DFT results

Calculations on Zn12TlSn12As6P17 (P1) with r2SCANh yield a volume of 23.5 Å³ per atom.
With r²SCAN, we obtain for CsNaCa4SiAs2 (P2/m) a formation energy of -0.83 eV per atom.
Calculations on the (110) surface of MgNi2Sb (Fm-3m) (no spin) with r²SCAN yield a work function of 4.11 eV.
With r2SCAN, against HSE06's band edges, we obtain for Ag on Sr's site in Sr2PtO4 (Pbam) a defect's donor level, below the conduction-band bottom of 1.81 eV, a height of Ag's acceptor level above the valence-band top of 1.34 eV and a defect's deepest level, from the nearer band edge of 1.15 eV.
Calculations on the TaW2Mo2 (001) surface (I4/mmm) with r²SCAN yield a surface energy of 3.80 J/m².
With r²SCAN, we obtain for KLi2Al3Si2O10 (C2) a shear modulus of 28 GPa and a Young's modulus of 69 GPa.
Calculations on Nb2Co3Ge (P6_3/mmc) with r²SCAN yield a bulk modulus of 197 GPa.
With r²SCAN, we obtain for Sc5AsS6 (P1) a density of 3.19 g/cm³, an energy above competing phases of 33 meV/atom and a cohesive energy of 5.46 eV/atom.
Calculations on the delafossite copper indium oxide (01-12) surface with r²SCAN yield a surface energy of 0.80 J/m².
With r²SCAN, we obtain for Al2SeO6 (P42/mnm) a density of 4.76 g/cm³ and a cohesive energy of 5.06 eV/atom.
Calculations on BaCo2Si2 (P2_1/c) with r2SCAN, from the Fermi surface yield a mean plasma frequency of 2.04 eV.
With HSE, we obtain for molybdic anhydride (I23) a volume of 13.9 Å³ per atom. Experimentally, MoO3 (Pnma) has a volume of 12.69 Å³/atom (diffraction).
Calculations on Mg8Mo16O31F (Cm) with r2SCAN+U yield a largest atomic moment of 1.92 μB and a magnetisation of 0.09 T.
Calculations on Sn2ClF5 (P1) with r2SCAN+rVV10 yield a density of 4.55 g/cm³, an energy above competing phases of 21 meV/atom and a cohesive energy of 3.98 eV/atom.
With r2SCAN+rVV10, we obtain for ordered Mg0.8Zn0.2O (C2/m) a magnetic moment of 0.00 μB per atom.
Calculations on the O_i defect in B82-Zr2Al with r²SCAN yield a binding energy of one added O atom of 4.48 eV, a volume that one added O atom takes up of 6.7 Å³ and a change of the cell's net moment with one O atom added of 0.00 μB.
Calculations on TbVSi (P4/nmm) with r²SCAN yield a volume of 19.1 Å³ per atom.
Calculations on Ag11V12O36 (C2) with r²SCAN yield a bulk modulus of 40 GPa.
Calculations on garnet-type Ca3In2Si3O12 with r²SCAN yield a volume of 11.7 Å³ per atom. Measurements on it find a volume of 11.74 Å³/atom (diffraction).
With r2SCAN+U+rVV10, we obtain for Cu10Al11SiO23(OH) (Pm) a volume of 9.7 Å³ per atom.
Calculations on the NaBaGeTaO6 (211) surface (F-43m) with r²SCAN yield a surface energy of 1.08 J/m².
Calculations on AcScS3 (Pnma) with r2SCAN+rVV10 yield a density of 5.17 g/cm³, an energy above competing phases of -53 meV/atom and a cohesive energy of 5.91 eV/atom.
With r²SCAN, we obtain for Hf3Ta3Sn2C4 (P-3m1) a bulk modulus of 190 GPa.
With r²SCAN, we obtain for K6LiAl3Ge2O12 (P1) a bulk modulus of 64 GPa.